| Formula | Space group | Case | Functional | Remark | Result | expt. |
|---|---|---|---|---|---|---|
| W3Co8Al | R3m | - | PET-OMat-S (machine-learned potential) | - | minimum optical phonon frequency ω_min at the Γ point (imaginary modes negative) -58.86 cm⁻¹ | - |
| SnGeSi2O8 | Pm | - | rigid-ion Morse (force field) | - | volume 9.5 A^3/atom | - |
| CoNiSi4 | R-3m | +1% (10-10) biaxial strain | revPBE | - | D(E) averaged from about 0.2 eV below to about 0.2 eV above EF 0.184 states/eV per atom | - |
| PbFCl-type CaFCl | - | - | WC | - | computed band gap 5.55 eV | - |
| ZnSnO2 | Pmm2 | - | SevenNet-l3i5+D3(BJ) (machine-learned potential) | - | ΔHf -1.18 eV/atom | - |
| Ge2Sb2S5 | - | sheet | GGA-PBEsol | - | ionization potential 5.45 eV | - |
| Ba4HfZrTi2O12 | Amm2 | -1% (100) biaxial strain | PET-OMat-S (machine-learned potential) | - | volume 14.1 A^3/atom | - |
| Rb2MnF6 | Fm-3m | +1.6% biaxial strain in the (111) plane, other dimensions held | r²SCAN | - | magnetic moment per atom 0.33 μB per atom | - |
| Ti2MnFe | P4/mmm | +2.25% biaxial strain in the (001) plane | CHGNet 0.3.0 (machine-learned potential) | - | volume 13.3 A^3/atom | - |
| Sb4S3Se3 | - | sheet | GGA-PBE | doubtful | ionization potential 5.56 eV | - |
| YSc4InN6 | C2/m | - | GGA-PBE | doubtful | electron band mass 0.32 mₑ | - |
| YNbO4 | Cmmm | - | HSE06@PBE | - | computed minimum direct band gap 4.386 eV | YNbO4 (C2/c): band gap = 4.1 eV (powder, absorption edge and luminescence excitation) |
| NaFeZr2O6 | Amm2 | - | GGA-PBEsol | not the ground state | max. atomic spin moment ms 3.510 Bohr magnetons | - |
| Ga3AlN4 | Cm | +3% axial strain along [001] at fixed cross-section | HSE06@PBE | - | computed minimum direct band gap 3.441 eV | Ga3AlN4 (alloy, P63mc): band gap = 3.95 eV (film, 106 nm, 300 K, spectroscopic ellipsometry) |
| GeSe | - | sheet, -0.8% in-plane uniaxial strain perpendicular to the shortest lattice vector | HSE06@PBE | - | computed band gap 2.94 eV | - |
| PbSnSe3 | R3m | - | GGA-PBE | doubtful: it includes the strain energy of another functional's geometry | ΔHf -0.35 eV/atom | - |